{"formula": "Sr3NiO4", "sg": "C2/m", "xc": "r²SCAN+U", "density ρ [g cm⁻³]": 5.39, "decomposition energy (negative if stable) [meV per atom]": 42}
{"formula": "Nd2ScGe2", "sg": "P4/mbm", "xc": "r²SCAN", "enthalpy of formation [eV per atom]": -0.90}
{"formula": "Ba2Bi", "sg": "#139", "case": "(0 0 1) slab", "xc": "r²SCAN+rVV10", "workfunction [eV]": 1.74}
{"formula": "NaLa2Os3O11", "sg": "Pn-3", "case": "along: 1 0 0", "xc": "r²SCAN", "ideal tensile strength along ⟨100⟩ [GPa]": 23.4, "critical tensile strain εc at peak stress [%]": 17}
{"formula": "TiMnB4", "sg": "#55", "xc": "r²SCAN", "modulus of rigidity [GPa]": 192, "elastic modulus (E) [GPa]": 455}
{"formula": "W4Tc", "sg": "#131", "case": "(0 0 1) slab", "xc": "r²SCAN", "surface formation energy [J/m2]": 3.38}
{"formula": "BaSr3Ag4Bi4", "sg": "#12", "case": "(3 0 -1) slab", "xc": "r²SCAN+rVV10", "workfunction [eV]": 3.29}
{"formula": "Hf2Te5", "sg": "C2/m", "xc": "r²SCAN+rVV10", "density ρ [g cm⁻³]": 7.39, "decomposition energy (negative if stable) [meV per atom]": 34, "cohesive energy Ec [eV per atom]": 4.51, "DOS at EF [per eV per atom]": 0.03}
{"formula": "Mn2MoIn", "sg": "#225", "case": "double counting: fixed, bands: pbesol, kelvin: 600", "xc": "PBEsol+DMFT at 600 K with a fixed double counting", "share of the density of states projected onto magnetic ions at the poorer gap edge in dynamical mean-field theory (0 if there is no gap or a wide band sets it) [%]": 0.00}
{"formula": "gallium suboxide", "sg": "#29", "xc": "r²SCAN", "magnetic moment [μB/atom]": 0.00}
{"formula": "Mn2GeO5", "sg": "C2/c", "xc": "r²SCAN+U", "energy gain of the most stable altermagnetic configuration over the lowest non-altermagnetic one [meV per magnetic atom]": -18.3}
{"formula": "ScCo2Pt", "sg": "#166", "xc": "r²SCAN", "density ρ [g cm⁻³]": 10.12, "decomposition energy (negative if stable) [meV per atom]": 173, "cohesive energy Ec [eV per atom]": 5.28, "DOS at EF [per eV per atom]": 0.45}
{"formula": "Mg3MoN4", "sg": "#2", "xc": "r²SCAN", "theoretical energy band gap [eV]": 1.50}
{"formula": "TiCrB4", "sg": "#191", "xc": "r²SCAN", "modulus of rigidity [GPa]": 221, "elastic modulus (E) [GPa]": 511}
{"formula": "AlN", "sg": "Fm-3m", "xc": "r²SCAN", "volume per atom [A^3/atom]": 8.2, "experiment": "AlN (P63mc): volume 10.43 Å³/atom (diffraction)"}
{"formula": "IrIBr2", "sg": "#12", "case": "non-spin-polarized", "xc": "r²SCAN+rVV10", "theoretical smallest direct gap [eV]": 1.45}
{"formula": "CsTl3Cd6Te8", "sg": "#164", "case": "(0001) slab", "xc": "r²SCAN+rVV10", "surface formation energy [J/m2]": 0.30}
{"formula": "FeCrO3", "sg": "#62", "xc": "r²SCAN+U", "modulus of rigidity [GPa]": 62, "elastic modulus (E) [GPa]": 166}
{"formula": "Cs7Pb7O9(BO3)", "sg": "#146", "xc": "r²SCAN+rVV10", "enthalpy of formation [eV per atom]": -1.52}
{"formula": "NiVTeS3", "sg": "#2", "xc": "r²SCAN+rVV10", "largest local moment [μ_B]": 1.30, "Js [T]": 0.13, "unsigned degree of spin polarisation at EF [%]": 42}
{"formula": "TiIrSiO6", "sg": "#102", "xc": "r²SCAN+U", "modulus of rigidity [GPa]": 114, "elastic modulus (E) [GPa]": 301}
{"formula": "Ir2WTe6", "sg": "#162", "xc": "r²SCAN+rVV10", "magnetic moment [μB/atom]": 0.00}
{"formula": "MnTiTe2", "sg": "#164", "xc": "r²SCAN", "density ρ [g cm⁻³]": 6.15, "decomposition energy (negative if stable) [meV per atom]": 52, "cohesive energy Ec [eV per atom]": 3.77, "DOS at EF [per eV per atom]": 0.03}
{"formula": "Zr3Nb2Sn2Si", "sg": "#46", "xc": "r²SCAN", "enthalpy of formation [eV per atom]": -0.60}